Task: estimate the DFT (PBEsol) result for ScGaAlN3 (space group P63mc).
Answer: calculated band gap Eg 2.95 eV

Q: What does HSE06+D3(BJ) give for Ta2Se (space group P4/nmm) (-1.6% uniaxial deformation along [110])?
A: The calculated band gap Eg is 0.00 eV.
Experimentally, unstrained Ta2Se (P4/nmm) has a band gap of 0 eV (a metal, no gap).

Q: What does r²SCAN+SOC give for GaInMg2Ba (space group Fmm2)?
A: The calculated band gap Eg is 0.00 eV.

Q: What does r2SCAN meta-GGA give for MoN2 (molybdenum dinitride) (space group P-6m2) (+2.25% (0001) biaxial strain)?
A: The calculated band gap Eg is 0.82 eV.

Task: estimate the GW (G0W0 from HSE06) result for CuAuRb2Se2 (space group C2/m).
Answer: calculated band gap Eg 2.73 eV

Task: estimate the r2SCAN meta-GGA result for Ti2Si3C5 (space group P3m1).
Answer: calculated band gap Eg 1.44 eV

Q: What does HSE06 hybrid DFT give for Ga2MgGeN4 (space group Pmm2)?
A: The calculated band gap Eg is 2.29 eV.

Task: estimate the HSE06 hybrid DFT result for GeO2 (germanium oxide) (space group C2/m).
Answer: calculated band gap Eg 4.34 eV
Experimentally, GeO2 (rutile, P42/mnm) has a band gap of 4.68 eV.

Task: estimate the HSE06 hybrid DFT result for Be2Na2AsP (space group C2/m).
Answer: calculated band gap Eg 1.94 eV

Task: estimate the HSE06 hybrid DFT result for CoCu7 (space group Fm-3m) (in the Rh7Co lattice).
Answer: calculated band gap Eg 0.00 eV

Task: estimate the HSE06 hybrid DFT result for PbPdYLi (space group F-43m).
Answer: calculated band gap Eg 0.36 eV

Task: estimate the r²SCAN+rVV10 result for Se2S (space group C2) (+0.5% (010) biaxial strain) (remark: doubtful: it relaxed to a cell whose proportions differ from the given one's by over 8%).
Answer: calculated band gap Eg 1.40 eV